At the MACE-MPA-0 (machine-learned potential) level, Ni5Ti [Cmmm] ([001] axis strained uniaxially by -1%) (remark: without LO-TO splitting) shows a highest zone-center phonon of 260 cm⁻¹.
According to r2SCAN, CuInSe2 [P-4m2] (remark: without LO-TO splitting) has a highest zone-center phonon of 208 cm⁻¹. Experimentally, CuInSe2 (I-42d) has a highest zone-centre phonon of 212 cm⁻¹ (unpolarised far-infrared reflectivity).
At the PBEsol level, In7P2As3Sb2 [R3m] ([1-100] axis strained uniaxially by -0.75%) (remark: without LO-TO splitting) shows a highest zone-center phonon of 304 cm⁻¹.
At the r2SCAN level, B19 IrW (biaxially strained by +1.6% in the (001) plane) (remark: without LO-TO splitting) shows a highest zone-center phonon of 184 cm⁻¹.
At the PBEsol level, GaAlZn3CdNa2Se8 [P1] (remark: without LO-TO splitting) shows a highest zone-center phonon of 361 cm⁻¹.
According to r2SCAN, HfPt2Au [I4/mmm] (-0.5% biaxial strain in the (001) plane) (remark: without LO-TO splitting) has a highest zone-center phonon of 149 cm⁻¹.
At the PBEsol level, Cu2NiNb [P4mm] (keeping the MoNiCu2 lattice) (remark: without LO-TO splitting) shows a highest zone-center phonon of 287 cm⁻¹.
According to PBEsol, Cu2AgPS4 [Pmn2_1] (remark: without LO-TO splitting) has a highest zone-center phonon of 493 cm⁻¹.
According to PBEsol, VW4HfN6 [P3m1] (remark: not the ground state; doubtful; without LO-TO splitting) has a highest zone-center phonon of 612 cm⁻¹.
At the PET-OMAD-S (machine-learned potential) level, ZrPd3 [I4/mmm] (remark: without LO-TO splitting) shows a highest zone-center phonon of 182 cm⁻¹.
According to PBEsol, AlZn4Cu2Si [P-6m2] (remark: without LO-TO splitting) has a highest zone-center phonon of 346 cm⁻¹.
At the PET-OMAD-S (machine-learned potential) level, Ti3Cu [Pm-3n] (remark: without LO-TO splitting) shows a highest zone-center phonon of 265 cm⁻¹.
According to PBEsol, Mg2TiO4 (magnesium orthotitanate) [C2/m] (remark: without LO-TO splitting) has a highest zone-center phonon of 726 cm⁻¹. Experimentally, Mg2TiO4 (alloy, Fd-3m) has a highest zone-centre phonon of 728 cm⁻¹ (Raman spectroscopy).
According to PBEsol, AlPt2 [Cmc2_1] (keeping the Ni2Al lattice) (remark: without LO-TO splitting) has a highest zone-center phonon of 540 cm⁻¹.
At the MACE-MPA-0 (machine-learned potential) level, Zn5SSe4 [I4/mmm] (remark: without LO-TO splitting) shows a highest zone-center phonon of 241 cm⁻¹.
According to PBEsol, FePdOTe [P4/nmm] (remark: without LO-TO splitting) has a highest zone-center phonon of 563 cm⁻¹.
At the r2SCAN level, L12 Fe3Ge (remark: without LO-TO splitting) shows a highest zone-center phonon of 299 cm⁻¹.
According to GAM, AuNiAg4 [P4/mmm] (remark: without LO-TO splitting) has a highest zone-center phonon of 201 cm⁻¹.
At the SevenNet-l3i5 (machine-learned potential) level, In2Sc2S [R-3m] (remark: without LO-TO splitting) shows a highest zone-center phonon of 393 cm⁻¹.
According to HSE06, B2NP [R3m] (remark: without LO-TO splitting) has a highest zone-center phonon of 1114 cm⁻¹.
According to r2SCAN, CaPbO3 [C2/m] (remark: without LO-TO splitting) has a highest zone-center phonon of 628 cm⁻¹.
At the PBEsol level, double perovskite Ba2NaO6I (remark: without LO-TO splitting) shows a highest zone-center phonon of 711 cm⁻¹. In the lab, it shows a highest zone-centre phonon of 713 cm⁻¹ (powder, Raman).
According to PBEsol, Nb4InC2O [P-6m2] (remark: without LO-TO splitting) has a highest zone-center phonon of 708 cm⁻¹.
According to HSE06, V2GaC [R3m] (remark: without LO-TO splitting) has a highest zone-center phonon of 710 cm⁻¹.